Within DFT-HSE06, tetragonal GdVO4 in I4_1/amd is found to have a computed band gap of 4.5 eV.
Within r2SCAN+rVV10, orthorhombic NaMg2AlS4 in Pmn2_1 is found to have a net magnetic moment of 0.0 μB per atom.
Within perturbation theory (r2SCAN), beta-SbBr3 is found to have an electronic permittivity, as AMSET was given it of 4.2.
tetragonal Fe3Co4Ni8Ga in I4/mmm was studied in DFT-r2SCAN, where its formation energy equals -0.1 eV per atom.
The (311) face of cubic Ra2TiSnO6 in Fm-3m was studied in DFT-r2SCAN, where its surface energy equals 1.3 J/m².
Cs2TlCdGaTe4 in P212121 (temperature: 300) was studied in DFT-r2SCAN, where its lattice thermal conductivity in its best direction at 300 K by the Boltzmann equation in r2SCAN equals 0.25 W/(m K), its mean lattice thermal conductivity with one isotope of each element at 300 K by the Boltzmann equation in r2SCAN equals 0.19 W/(m K), its share of the heat-carrying phonons' scattering that is by four-phonon collisions at 300 K by the Boltzmann equation in r2SCAN equals 14.1 %, its free path beyond which half of the heat is carried at 300 K by the Boltzmann equation in r2SCAN equals 11.9 nm, its lattice thermal conductivity along a at 300 K by the Boltzmann equation in r2SCAN equals 0.16 W/(m K) and its lattice thermal conductivity along b at 300 K by the Boltzmann equation in r2SCAN equals 0.25 W/(m K).
chalcopyrite MgSnP2 was studied in r2SCAN+rVV10, where its shear modulus equals 29 GPa and its Young's modulus equals 75 GPa.
Within DFT-PBEsol, Fe3Co2Al in P4/mmm is found to have a phonon-limited resistivity at 300 K along the best direction of 10.52 μΩ cm, a mean spin polarisation of a current that phonons alone scatter of 69 %, a size of the mean spin polarisation of a current that phonons alone scatter of 69 % and a largest spin polarisation along any direction of a current that phonons alone scatter of 86 %.
orthorhombic Zn2AsP in Pca2_1 was studied in r2SCAN+rVV10, where its volume equals 18 Å³ per atom.
rhombohedral AlSiSe in R-3m was studied in r2SCAN+rVV10, where its shear modulus equals 23 GPa and its Young's modulus equals 58 GPa.
cubic Cu2O in Pn-3m (element: Cu) was studied in harmonic phonons in HSE06 (as a correction to r2SCAN's), where its root-mean-square displacement of Cu along one axis at 0 K by HSE06 equals 0.052 Å and its root-mean-square displacement of Cu along one axis at 298 K by HSE06 equals 0.132 Å.
Within r2SCAN+rVV10, InSiPSe in P63mc is found to have a shear modulus of 20 GPa and a Young's modulus of 51 GPa.
orthorhombic GaAl4P5 in Imm2 was studied in Boltzmann equation in r2SCAN+rVV10, where its share of the lattice thermal conductivity that is tunnelling between modes at 300 K by the Boltzmann equation in r2SCAN equals 0.60 %, its ratio of the best direction's lattice thermal conductivity to the worst's at 300 K by the Boltzmann equation in r2SCAN equals 1.66, its lattice thermal conductivity in its worst direction at 300 K by the Boltzmann equation in r2SCAN equals 33.41 W/(m K), its mean width of the phonons, as a share of their frequency, at 300 K by the Boltzmann equation in r2SCAN equals 0.37 %, its mean lattice thermal conductivity at 300 K by the Boltzmann equation in r2SCAN equals 43.78 W/(m K) and its mean lattice thermal conductivity in r2SCAN with dispersion forces at 300 K in grains of 20 nm equals 6.8 W/(m K).
When Ti2N (P42/mnm) is measured, the volume is 12.37 Å³/atom (diffraction). Within DFT-PBEsol, ε-Ti2N in P4_2/mnm is found to have a volume of 12 Å³ per atom.
Within DFT-r2SCAN, tetragonal W5Al3 in P4/mmm is found to have a net magnetic moment of 0.0 μB per atom.
Y2Be3B6O15 in Cc was studied in r2SCAN+rVV10, where its computed least direct gap equals 5.64 eV.
monoclinic CuB3SeS3 in C2/m was studied in DFT-r2SCAN, where its static dielectric constant equals 8.
Within rev-vdW-DF2, monoclinic Ge4AsTe4 in Cm is found to have a volume of 27 Å³ per atom.
Within DFT-PBEsol, Mo2RuAl4B2 in Pmmn is found to have a phonon-limited resistivity at 300 K along the best direction of 20.16 μΩ cm, a ratio of the highest to the lowest resistivity by direction of 20.47, a phonon-limited resistivity at 77 K by Ziman's formula of 3.34 μΩ cm, a rise of the phonon-limited resistivity with temperature at 300 K of 0.429 % per K, a Drude lifetime of the electrons at 300 K of 25.9 fs and a plasma energy in PBEsol of 2.26 eV.
Within DFT-r2SCAN, BiHgZnBF4 in C2 is found to have a computed band gap of 0.7 eV.
Within strained cells' stresses (r2SCAN), monoclinic SnGeTe2 in P2/m is found to have a longitudinal modulus, as AMSET was given it of 36 GPa.
orthorhombic Pb2TeS in Pmn2_1 (temperature: 900, bands: hse06, carriers: holes, doping: 19) was studied in AMSET without the carriers' screening of phonons (r2SCAN's bands fitted to HSE06's, with spin-orbit coupling), where its share of polar phonons in the pure crystal's scattering of holes at 900 K equals 83 %, its rate at which polar phonons scatter holes in the pure crystal at 900 K equals 217.6 per ps and its Seebeck coefficient with 10¹⁹ holes per cm³ at 900 K by AMSET equals 206 μV/K.
cubic TaMoRe2 in Fm-3m was studied in DFT-r2SCAN, where its width of the hyperbolic range of photon energy equals 0.00 eV, its chroma C* equals 8, its lightness L* equals 76, its redness a* equals 5, its yellowness b* equals -6 and its least plasma energy over polarisations equals 5.79 eV.
tetragonal TaBO4 in I4_1/amd (gap: G0W0) was studied in r2SCAN with the gap of G0W0@r2SCAN, with independent particles, where its highest principal long-wave refractive index equals 2.11 and its energy of the single oscillator that stands for its dispersion equals 10.8 eV.